| Formula | Symmetry | Theory | Cell volume per atom [Å3/atom] | measured |
|---|---|---|---|---|
| Y2Cr2Ni15 | R-3m | r²SCAN | 12 | - |
| cubic triniobium tin | - | MS2 | 18 | volume 18.49 Å³/atom (diffraction) |